## MgIr (Pm-3m)
r2SCAN+rVV10 results
theoretical bandgap: 0.00 eV

## Sc2GaTe (Cmcm)
DFT-r2SCAN results
shear modulus: 43 GPa
modulus of elasticity: 107 GPa

## chalcostibite CuSbS2 (Pnma)
DFT-HSE06 results
theoretical bandgap: 1.61 eV
experiment: band gap 1.4 eV (powder, diffuse reflectance)

## Ge$_{3}$Ir$_{2}$Te$_{3}$ (R$\bar{3}$, No. 148)
G₀W₀@r2SCAN (with r2SCAN's spin-orbit coupling added) results
theoretical minimum direct band gap (G0W0+SOC): 1.29 eV
theoretical difference between the direct and fundamental band gaps (G0W0+SOC): 0.00 eV

## Ta$_{3}$SiC (Cmcm, No. 63), (1 3 0) surface plane
BEEF-vdW, on RPBE's structures results
E$_{ads}$(H) from BEEF-vdW: -0.73 eV
E$_{ads}$(N) from BEEF-vdW: -1.59 eV
hydrogen adsorption energy minus nitrogen adsorption energy with the BEEF-vdW functional: 0.85 eV

## CuBeGaSe$_{3}$ (P2$_{1}$, No. 4), (1 0 0) surface plane
r2SCAN+rVV10 results
ionisation energy: 5.30 eV

## K$_{3}$Al$_{12}$O$_{4}$N$_{10}$ (I$\bar{4}$2m, No. 121)
r2SCAN+rVV10 results
E$_{f}$: -1.84 eV/atom

## Li$_{10}$PbHg$_{5}$Sn$_{4}$Te$_{20}$ (I$\bar{4}$, No. 82)
r2SCAN+rVV10 results
mass per unit volume: 5.52 g cm⁻³
energy relative to competing phases: 31 meV/atom
cohesive energy: 2.71 eV/atom

## SmRhO3 (P21/m)
r2SCAN+rVV10 results
cell volume per atom: 11.7 Å³/atom
experiment: SmRhO3 (Pnma): volume 11.81 Å³/atom (294 K, diffraction)

## Ca$_{3}$MnFe$_{12}$Ti$_{16}$O$_{48}$ (Fmm2, No. 42)
r2SCAN+U results
mass per unit volume: 4.72 g cm⁻³
energy relative to competing phases: 43 meV/atom

## KCuZrTeSe2 (Pnma)
DFT-r2SCAN results
mass per unit volume: 4.95 g cm⁻³
energy relative to competing phases: -15 meV/atom
cohesive energy: 4.18 eV/atom

## LiAu$_{14}$Zn$_{10}$In$_{3}$ (P6$_{3}$/mmc, No. 194)
DFT-r2SCAN results
net magnetization: 0.00 μB/atom

## Sc$_{6}$Rh$_{8}$Hg$_{3}$ (P4/mmm, No. 123), (0 0 1) surface plane
DFT-r2SCAN results
remark: on (001), O nearest to Hg, H to Rh
dissociative adsorption barrier of gas-phase H$_{2}$O (r2SCAN): 1.59 eV
H$_{2}$O dissociation barrier relative to the adsorbed molecule at the r2SCAN level: 1.75 eV
TS energy for H$_{2}$O bond scission calculated with the r2SCAN meta-GGA: 1.59 eV

## K$_{2}$Zn$_{21}$Se$_{22}$ (P$\bar{4}$m2, No. 115)
r2SCAN+rVV10 results
cell volume per atom: 22.8 Å³/atom

## ordered Sc$_{0.25}$Al$_{0.75}$N (I$\bar{4}$2m, No. 121)
DFT-r2SCAN results
bulk elastic modulus: 191 GPa

## BiNb$_{2}$SbO$_{8}$ (P2$_{1}$, No. 4)
DFT-r2SCAN results
bulk elastic modulus: 74 GPa

## Cu$_{3}$TiO$_{4}$ (P$\bar{1}$, No. 2), (1 2 $\bar{1}$) surface plane, on: cation
r2SCAN+U results
CO adsorption energy (ΔE$_{ads}$) at a cationic metal or metalloid center: -0.53 eV

## LaTi$_{6}$N$_{9}$ (P$\bar{3}$1m, No. 162), (0001) surface plane
DFT-r2SCAN results
remark: may be polar
γ$_{surf}$: 2.07 J m-2

## In2PdAgTe4 (#121)
r2SCAN+rVV10 results
net magnetization: 0.00 μB/atom

## LaTiClF$_{6}$ (P6$_{3}$/mmc, No. 194)
DD-r2SCANH with spin-orbit coupling results
theoretical bandgap: 5.88 eV

## Ni4GaSi7 (P-43m), (111) surface, no spin
DFT-r2SCAN results
γ$_{surf}$: 1.22 J m-2

## Na$_{8}$HfGe$_{4}$Se$_{12}$ (P2, No. 3)
DFT-r2SCAN results
E$_{f}$: -1.01 eV/atom

## Ag$_{2}$Te (P2$_{1}$2$_{1}$2$_{1}$, No. 19)
r2SCAN+rVV10 results
mass per unit volume: 8.45 g cm⁻³
energy relative to competing phases: -31 meV/atom
cohesive energy: 3.03 eV/atom
DOS at the Fermi level: 0.01 per eV per atom
experiment: Ag2Te (III, hessite, monoclinic, P21/c): density 8.405 g/cm³ (298 K, natural mineral); Ag2Te (P21/c): cohesive energy 2.82 eV per atom (heats of formation)

## ordered Mg$_{0.5}$Zn$_{0.5}$F$_{2}$ (Cmmm, No. 65)
DFT-r2SCAN results
shear modulus: 45 GPa
modulus of elasticity: 119 GPa